First-principles data

According to HSE06 hybrid DFT, ZnSn3O7 [Pmn2_1] has a computed least direct gap of 2.94 eV.
According to r2SCAN+U, Cr3(P2O7)2 [P-1] has a computed least direct gap of 2.00 eV.
According to HSE06 hybrid DFT, AlBO3 [P6_322] has a computed least direct gap of 5.97 eV, a density of 3.54 g/cm³ and an energy above competing phases of 124 meV/atom.
At the HSE06 hybrid DFT level, SnC2NH8I2Br [P1] shows a computed least direct gap of 1.33 eV.
According to HSE06+D3, InAl4Bi2Sb3 [R3m] has a computed least direct gap of 1.11 eV, a density of 5.55 g/cm³ and an energy above competing phases of 53 meV/atom.
At the HSE06 hybrid DFT level, YTa7O19 [P-6c2] shows a computed least direct gap of 4.83 eV.
According to HSE06 hybrid DFT, Be2SiO4 [I-4] has a computed least direct gap of 8.32 eV. Experimentally, Be2SiO4 (R-3) has a band gap of 8.5 eV (single crystal, 300 K, estimate from VUV reflection and luminescence excitation spectra).
At the HSE06 hybrid DFT level, Sr3IrO6 [P21/c] shows a computed least direct gap of 2.09 eV.
At the HSE06 hybrid DFT level, RbBaSb [Pnma] shows a computed least direct gap of 1.72 eV and a computed band gap with spin-orbit coupling of 1.68 eV.
At the HSE06 hybrid DFT level, Hf2TiO6 [Pbcn] shows a computed least direct gap of 5.15 eV and a computed band gap with spin-orbit coupling of 5.12 eV.
At the HSE06 hybrid DFT level, InAlTe2 [I-42d] shows a computed least direct gap of 1.94 eV.
According to r2SCAN+rVV10, Zn2InPSe2 [Imm2] has a computed least direct gap of 1.48 eV.
According to HSE06+D3, As2Te3 [Pnma] has a computed least direct gap of 0.67 eV, a density of 6.53 g/cm³ and an energy above competing phases of 61 meV/atom. As measured, As2Te3 (C2/m) has a density of 6 g/cm³ (300 K). As measured, As2Te3 (monoclinic, C2/m) has a band gap of 1.0 eV (0 K).
According to r2SCAN meta-GGA, SnICl [P3m1] has a computed least direct gap of 2.65 eV.
At the r2SCAN+U level, VF2 [Pnma] shows a computed least direct gap of 2.67 eV.
According to r2SCAN+U, Y4Cr2TaSbO14 [C2/m] has a computed least direct gap of 2.24 eV and a computed band gap with spin-orbit coupling of 1.98 eV.
At the r2SCANh level, Zn3TeS2 [Cc] shows a computed least direct gap of 2.65 eV, a computed band gap with spin-orbit coupling of 2.55 eV, a density of 4.82 g/cm³ and an energy above competing phases of 42 meV/atom.
At the HSE06 hybrid DFT level, K2Te3 [Pnma] shows a computed least direct gap of 1.52 eV and a computed band gap with spin-orbit coupling of 1.23 eV.
At the HSE06 hybrid DFT level, BaLaThCu3Sb4 [I2_12_12_1] shows a computed least direct gap of 0.41 eV.
At the r2SCAN+rVV10 level, Na3AsTe3 [P2_13] shows a computed least direct gap of 1.59 eV.
According to HSE06 hybrid DFT, KTlBaZn2Si2Te8 [P222] has a computed least direct gap of 1.93 eV, a computed band gap with spin-orbit coupling of 1.67 eV, a density of 5.27 g/cm³ and an energy above competing phases of 7 meV/atom.
At the HSE06 hybrid DFT level, RbTlO2 [I-42d] shows a computed least direct gap of 1.69 eV and a computed band gap with spin-orbit coupling of 1.69 eV.
At the HSE06 hybrid DFT level, MgZn2N2 [C2/m] shows a computed least direct gap of 0.98 eV, a density of 4.79 g/cm³ and an energy above competing phases of 58 meV/atom.
At the HSE06 hybrid DFT level, Ag2SiO3 [P2_1/c] shows a computed least direct gap of 1.86 eV.
According to HSE06 hybrid DFT, In5Sn24Sb5 [F-43m] has a computed least direct gap of 0.43 eV.
At the HSE06 hybrid DFT level, Mg2SiO4 [R-3] shows a computed least direct gap of 6.15 eV. Experiment gives Mg2SiO4 (forsterite, Pnma) a band gap of 8.4 eV (single crystal).
According to HSE06 hybrid DFT, GaAl2N3 [I-4m2] has a computed least direct gap of 4.58 eV, a computed band gap with spin-orbit coupling of 4.45 eV, a density of 4.28 g/cm³ and an energy above competing phases of 23 meV/atom. In experiments on GaAl2N3 (alloy, P63mc), the band gap is 4.87 eV (film, optical transmittance and reflectance).
According to r2SCAN meta-GGA, Ba2BiAlTe3Se2 [P2_1/c] has a computed least direct gap of 1.92 eV.
At the HSE06 hybrid DFT level, InGa2Sb3 [Cc] shows a computed least direct gap of 0.65 eV.
At the HSEsol level, AlGe2Si2As [P3m1] shows a computed least direct gap of 1.14 eV, a density of 3.90 g/cm³ and an energy above competing phases of 42 meV/atom.
At the r2SCANh level, BaTa2O6 [P-31m] shows a computed least direct gap of 5.89 eV, a computed band gap with spin-orbit coupling of 5.71 eV, a density of 7.04 g/cm³ and an energy above competing phases of 16 meV/atom. Measurements on BaTa2O6 (hexagonal, P6/mmm) find a density of 7.65 g/cm³ (experimental density). Measurements on BaTa2O6 (orthorhombic) find a band gap of 4.1 eV. Measurements on BaTa2O6 (tetragonal, P4/mbm) find a band gap of 3.8 eV.
According to HSE06 hybrid DFT, Ag3InGa2Se6 [I-4] has a computed least direct gap of 1.26 eV.